Compound & Space group & Case & lab value & Theory & Calculated energy band gap [eV] \\
\hline
ordered W$_{0.75}$Mo$_{0.25}$S$_{1.5}$Se$_{0.5}$ & Imm2 & under biaxial strain of +2% in the (010) plane & - & GFN1-xTB (tight binding) & 0.75 \\
BaSrNiAsO$_{6}$ & I$\bar{4}$m2 & - & - & PBE+U & 0.00 \\
SiNb$_{3}$C$_{2}$N$_{2}$ & P$\bar{6}$m2 & - & - & PBE & 0.00 \\
Ag$_{2}$Se & Fm$\bar{3}$m & lattice parameters set to Ag$_{2}$S values & unstrained Ag2Se (P212121): band gap 0.15 eV & r2SCAN & 0.00 \\
La2CrO6 & I-42m & - & La2CrO6 (C2/c): band gap 2.39 eV (powder, diffuse reflectance absorption edge) & RPBE & 2.37 \\
Mg$_{5}$ZnO$_{6}$ & P31m & 10 GPa & - & HSE06@PBE & 4.34 \\
CdGeAs$_{2}$ & Aem2 & under biaxial strain of +1.6% in the (100) plane & unstrained CdGeAs2 (I-42d): band gap 0.53 eV (0 K) & r2SCAN+rVV10 & 0.00 \\
4H-ZnS & P63mc & started as P63mc (form 2) & band gap 3.85 eV (4H) & HSE06@PBE & 3.46 \\
Hf$_{2}$SiN$_{4}$ & Cc & - & - & HSE06@PBE & 3.54 \\
InGaO$_{3}$ & Cm & -3.6% axial strain along [010] at fixed cross-section & unstrained InGaO3 (β-Ga2O3 type, C2/m): band gap 3.3 eV (approximate) & HSE03 & 2.67 \\
MnS & Cmc2$_{1}$ & - & - & HSE06 & 3.50 \\
pyrite-type PtBi$_{2}$ & - & - & band gap 0 eV (a metal, no gap) & HSE06+D3(BJ)-ATM & 0.00 \\
BaSr$_{2}$Sn$_{3}$O$_{9}$ & P4/mmm & - & - & PBE0@PBE & 3.63 \\
ordered HfS$_{1.5}$Se$_{0.5}$ & - & free-standing 2D crystal & - & HSE06@PBE & 1.65 \\
LaAlGe & I4$_{1}$md & - & band gap 0 eV (body-centred tetragonal, LaPtSi type, metallic, no gap) & SCAN & 0.00 \\
ordered InTe$_{0.5}$S$_{0.5}$ & Fmmm & under biaxial strain of +0.8% in the (001) plane & - & LDA & 0.00 \\